Q: What does RPBE give for hexagonal VCsBr₃ (space group P6₃/mmc) (+3% biaxial strain in the (10-10) plane) (remark: not the ground state)?
A: The maximum site-projected spin moment is 2.507 Bohr magnetons.
When unstrained VCsBr3 (P63/mmc) is measured, the ordered moment is 1.87 μB (for V, neutron diffraction).